Calculated properties

r2SCAN predicts that Ti2SiSb3 (P-4m2) has a lattice constant a of 3.799 Å and a lattice constant c of 8.250 Å.
LDA gives neutral Vac(V) in orthorhombic Ti₅VC₃ (Cmmm) (36-atom supercell, referenced to the pure elements) (remark: doubtful: it includes the strain energy of another functional's geometry) a formation energy of 5.00 eV.
optPBE-vdW predicts that Pd(Ni) in cubic Mo₃Ni (Pm-3n) (1 out of 8) has a density of states within about 0.4 eV of the Fermi level of 1.073 states/eV per atom.
PBEsol predicts that NbRu3Co2Al4 (P4mm) has a volume of 13.1 Å³/atom.
r2SCAN gives the (010) surface of Sr2N2Cl (C2/c) (4.1 Å film) a work function of 1.61 eV.
PBEsol gives the trigonal ZrTa₂SiC₄ (11-20) surface (P3m1) (6.7 Å thick layer) a surface energy of 1.89 J/m2.
HSE06 gives a (001) film of Ba2CoN2 (about 13 Å thick (on the ordered crystal's own axes), with O for the outermost N) a net magnetic moment of 0.40 μB/atom.
PBEsol gives the (010) surface of In2Ga2P3As (Cm) (4.0 Å film) a theoretical smallest direct gap of 1.867 eV.
PBEsol gives orthorhombic TlO₄Cl a volume of 16.7 Å³/atom. Experiment gives TlO4Cl (Pnma) a volume of 17.02 Å³/atom (diffraction).
r2SCAN predicts that the tetragonal HfNbAu (100) surface (P4/nmm) (8.5 Å thick layer) has a theoretical band gap of 0.00 eV.
HSE06 predicts that Ti2CoIr3 (Pmn21) (remark: doubtful: it relaxed to a cell whose proportions differ from the given one's by over 8%) has a density of states within about 0.4 eV of the Fermi level of 0.382 states/eV per atom.
r2SCAN+SOC predicts that the tetragonal Ta₄Al₅ (100) surface (I4/mmm) (8.8 Å thick layer) has a density of states within about 0.2 eV of the Fermi level of 0.566 states/eV per atom.
LDA predicts that BeO (F-43m) has a volume of 6.6 Å³/atom. In the lab, BeO (P63mc) shows a volume of 6.90 Å³/atom (diffraction).
r2SCAN gives neutral Te(P) in rhombohedral La₂PTe (R3m) (supercell of 28 atoms) a density of states within about 0.4 eV of the Fermi level of 0.491 states/eV per atom.
PBEsol gives Ca(Hf) in OII-HfO₂ (1 out of 16) (remark: doubtful) a net spin moment of the cell of 0.410 μB and a largest spin moment on one atom of 0.095 μB.
r2SCAN gives the rhombohedral La₄N₂O (11-20) surface (R-3m) (9.1 Å thick layer) a theoretical band gap of 0.00 eV.